DFT results

Q: What does CHGNet 0.3.0+D3(BJ) (machine-learned potential) give for rhombohedral TiBaO3 in No. 160 (under biaxial strain of -1.6% in the (10-10) plane) (remark: without LO-TO splitting)?
A: The ω_max(Γ) is 543 cm⁻¹.
Experimentally, unstrained TiBaO3 (R3m) has a highest zone-centre phonon of 522 cm⁻¹ (single crystal, Raman scattering).

Task: estimate the DFT (PBEsol) result for inverse perovskite InLa3N (remark: without LO-TO splitting).
Answer: ω_max(Γ) 313 cm⁻¹

Task: estimate the SevenNet-0+D3(BJ) (machine-learned potential) result for wurtzite CdSe (under biaxial strain of +1.5% in the (0001) plane, other dimensions fixed) (remark: without LO-TO splitting).
Answer: ω_max(Γ) 171 cm⁻¹

Q: What does AM05 give for BaZrO3 in P4mm (at 8 GPa) (remark: without LO-TO splitting)?
A: The ω_max(Γ) is 562 cm⁻¹.
Measurements on BaZrO3 (cubic perovskite, Pm-3m) at ambient pressure find a highest zone-centre phonon of 520 cm⁻¹ (ceramic, IR spectroscopy).

Q: What does PET-OMat-S (machine-learned potential) give for monoclinic intermetallic Pd2Ag7Cu3Sn4 in No. 6 (remark: without LO-TO splitting)?
A: The ω_max(Γ) is 170 cm⁻¹.

Task: estimate the PET-OMAD-S (machine-learned potential) result for hcp Rh (remark: without LO-TO splitting).
Answer: ω_max(Γ) 244 cm⁻¹

Task: estimate the DFT (LDA) result for gamma-GaSe in No. 160 (under biaxial strain of +1.2% in the (0001) plane) (remark: without LO-TO splitting).
Answer: ω_max(Γ) 312 cm⁻¹
In experiments on unstrained GaSe (γ, R3m), the highest zone-centre phonon is 307.4 cm⁻¹ (single crystal, 298 K, A1 mode, Raman scattering).

Task: estimate the PET-MAD-S 1.6 (machine-learned potential) result for cubic PbBF4I in No. 216 (remark: without LO-TO splitting).
Answer: ω_max(Γ) 1007 cm⁻¹

Task: estimate the SevenNet-0 (machine-learned potential) result for trigonal ordered Si0.5Ge0.25Sn0.25 in No. 156 (under biaxial strain of +2% in the (0001) plane, other dimensions fixed) (remark: without LO-TO splitting).
Answer: ω_max(Γ) 329 cm⁻¹

Q: What does PET-OMat-S (machine-learned potential) give for hexagonal ordered Ba1.5Sr1.5MnN3 in No. 174 (remark: without LO-TO splitting)?
A: The ω_max(Γ) is 745 cm⁻¹.

Q: What does SevenNet-0 (machine-learned potential) give for hexagonal strontium germanide Sr2Ge in No. 194 (remark: without LO-TO splitting)?
A: The ω_max(Γ) is 123 cm⁻¹.

Task: estimate the DFT (PBEsol) result for tetragonal intermetallic NiCuAl2 in No. 123 (under biaxial strain of +3.6% in the (001) plane) (remark: without LO-TO splitting).
Answer: ω_max(Γ) 392 cm⁻¹

Q: What does Stillinger-Weber (force field) give for wurtzite ZnS in No. 186 (+0.75% axial strain in the [0001] direction) (remark: without LO-TO splitting)?
A: The ω_max(Γ) is 473 cm⁻¹.
Measurements on unstrained ZnS (F-43m) find a highest zone-centre phonon of 277 cm⁻¹ (Raman scattering at room temperature).

Q: What does DFT (PBEsol) give for tetragonal HgMg2SeTe2 in No. 119 (under biaxial strain of +3.6% in the (001) plane, other dimensions fixed) (remark: without LO-TO splitting)?
A: The ω_max(Γ) is 247 cm⁻¹.

Q: What does DFT (PBE) give for orthorhombic ordered Sn0.25Si0.75 in No. 42 (under biaxial strain of +1.5% in the (010) plane) (remark: without LO-TO splitting)?
A: The ω_max(Γ) is 455 cm⁻¹.

Task: estimate the DFT (PBEsol) result for scheelite-type ReNaO4 (under biaxial strain of +3.6% in the (001) plane) (remark: without LO-TO splitting).
Answer: ω_max(Γ) 961 cm⁻¹

Task: estimate the SevenNet-l3i5 (machine-learned potential) result for InPb2ReO6 in Fm-3m (remark: without LO-TO splitting).
Answer: ω_max(Γ) 720 cm⁻¹

Q: What does DFT (PBE) give for orthorhombic calcium fluoride CaF2 in No. 62 (remark: without LO-TO splitting)?
A: The ω_max(Γ) is 404 cm⁻¹.
Experiment gives CaF2 (fluorite, Fm-3m) a highest zone-centre phonon of 323 cm⁻¹ (single crystal, 300 K, Raman spectroscopy).

Q: What does PET-OMat-S (machine-learned potential) give for trigonal molybdenum ruthenium palladium silicide Mo3RuPd2Si3 in No. 156 (remark: without LO-TO splitting)?
A: The ω_max(Γ) is 320 cm⁻¹.

Q: What does DFT (LDA) give for tetragonal intermetallic TiTaCo6 in No. 123 (remark: without LO-TO splitting)?
A: The ω_max(Γ) is 294 cm⁻¹.

Task: estimate the DFT (PBEsol) result for CsCl-type AgLi in No. 221 (remark: without LO-TO splitting).
Answer: ω_max(Γ) 340 cm⁻¹

Q: What does DFT (r2SCAN) give for trigonal Ga3NP2 in No. 156 (remark: without LO-TO splitting)?
A: The ω_max(Γ) is 588 cm⁻¹.

Task: estimate the PET-MAD-S 1.6 (machine-learned potential) result for hexagonal niobium titanium silicide NbTiSi2 in No. 187 (remark: without LO-TO splitting).
Answer: ω_max(Γ) 416 cm⁻¹

Q: What does DFT (PBEsol) give for trigonal ordered Hg0.5Zn0.5S0.5Te0.5 in No. 156 (remark: without LO-TO splitting)?
A: The ω_max(Γ) is 259 cm⁻¹.